Calculations on VO$_2$ in #194 with r2SCAN+D3(BJ) yield a magnetic moment per atom of 0.3 μB per atom. Calculations on Co$_2$GdSi$_2$ in #139 with mBEEF yield a magnetic moment per atom of 0.0 μB per atom. With PBEsol, we obtain for Ba2CuNiO4 in C2/m (-3% biaxial strain in the (001) plane, other dimensions held) a magnetic moment per atom of 0.1 μB per atom. Calculations on VZrBr$_6$ in #162 (at 4.5 GPa) with r2SCAN+D3(BJ)-ATM yield a magnetic moment per atom of 0.0 μB per atom. With LDA, we obtain for CoFe$_2$Rh$_6$Zr$_3$ in #12 (remark: not the ground state) a magnetic moment per atom of 0.4 μB per atom. Calculations on Co$_3$Mn in #221 with PBEsol yield a magnetic moment per atom of 0.3 μB per atom. In the lab, Co0.75Mn0.25 (alloy, Fm-3m) shows a saturation moment per atom of 0.5 μB (magnetisation). With rVV10+SOC, we obtain for VMoSe2Te2 in P-6m2 a magnetic moment per atom of 0.2 μB per atom. With WC, we obtain for TaRuFe4 in F-43m a magnetic moment per atom of 1.4 μB per atom. Calculations on O in #136 with HSE06+D3(BJ) yield a magnetic moment per atom of 1.0 μB per atom. With r2SCAN+SOC, we obtain for MoFe2ScN in P4/mmm (on the lattice of MoFe2GaN) a magnetic moment per atom of 0.8 μB per atom. With PBEsol, we obtain for Au$_3$V in #221 a magnetic moment per atom of 0.8 μB per atom. Calculations on PbMn in #198 with r2SCAN yield a magnetic moment per atom of 2.0 μB per atom. Calculations on cubic FeCaO$_3$ with PBEsol yield a magnetic moment per atom of 0.7 μB per atom. With optB88-vdW, we obtain for RuCoAl in Cmcm (-1.6% biaxial strain in the (001) plane) a magnetic moment per atom of 0.6 μB per atom. With r2SCAN, we obtain for EuY2O4I in P4/mmm a magnetic moment per atom of 0.8 μB per atom. Calculations on Rb2RuClBr5 in I4mm with mBEEF (remark: doubtful: the cell isn't fully relaxed) yield a magnetic moment per atom of 0.2 μB per atom. Calculations on ZnCo$_4$ in #87 (at 16 GPa) with r2SCAN yield a magnetic moment per atom of 1.4 μB per atom. Calculations on CrWO$_4$ in #71 with MGGAC yield a magnetic moment per atom of 0.0 μB per atom. Calculations on NiCN$_2$ in #166 with PBEsol yield a magnetic moment per atom of 0.0 μB per atom. Calculations on tetragonal Fe2B in I4/mcm with r2SCAN+SOC yield a magnetic moment per atom of 1.5 μB per atom. Experiment gives it a saturation moment per atom of 1.28 μB (Al2Cu type, bulk magnetic measurements). Calculations on SnMnCa in #129 with LDA (remark: not the ground state) yield a magnetic moment per atom of 1.3 μB per atom. With HSE06, we obtain for Hf$_3$FeMn$_2$Sb$_6$ in #162 a magnetic moment per atom of 1.1 μB per atom. Calculations on CuSrO$_6$I in #149 (+0.75% [1$\bar{1}$00] uniaxial strain) with AM05 yield a magnetic moment per atom of 0.2 μB per atom. Calculations on MnNi5 in Cmmm (+1.12% shear strain between [100] and [010]) with PBEsol yield a magnetic moment per atom of 1.0 μB per atom.